Computed values

Compound & Space group & Case & Method & Volume [Å³ per atom] & measured \\
\hline
K6ZnS4 & P63mc & -1.5% uniaxial strain along [11-20] & DFT (PBE) & 29.5 & - \\
FeCoPtNi & #47 & - & SevenNet-l3i5 (machine-learned potential) & 12.3 & - \\
Ru2NiAl3 & Cmmm & - & SevenNet-l3i5 (machine-learned potential) & 13.2 & - \\
Ag4CrO4 & Cmcm & - & PBE+U & 14.9 & - \\
Re$_4$STe$_7$ & Cm & - & rev-vdW-DF2 & 24.1 & - \\
MgVO$_3$ & #221 & - & CHGNet 0.3.0 (machine-learned potential) & 11.0 & MgVO3 (Cmmm): volume 13.88 Å³/atom (diffraction) \\
CoNiSi$_2$Bi$_2$ & #160 & - & DFT (PBE) & 19.0 & - \\
BaLi$_9$Co$_2$ & #191 & - & DFT (PBEsol) & 18.4 & - \\
WMo$_6$ & #69 & +2.25% biaxial strain parallel to (001) & r2SCAN+rVV10 & 16.0 & - \\
metacinnabar (mercury sulfide) & - & - & r2SCAN+SOC & 26.0 & volume 25.05 Å³/atom (diffraction) \\
HfSi2O6 & C222 & - & rVV10 & 17.3 & - \\
Ru$_5$Co$_4$Ni & #123 & - & DFT (PBEsol) & 12.0 & - \\
RuNiCo & Imm2 & - & PET-OMat-S (machine-learned potential) & 11.6 & - \\
LaAlO3 & R-3 & - & DFT-LDA & 12.0 & LaAlO3 (Pm-3m): volume 11.08 Å³/atom (diffraction) \\
Cd2ZrSnO6 & P4/mmm & - & MACE-MPA-0 (machine-learned potential) & 13.7 & - \\
PtNi$_3$Al$_4$ & #146 & +0.5% uniaxial deformation along [0001] & PET-OMAD-S (machine-learned potential) & 12.7 & - \\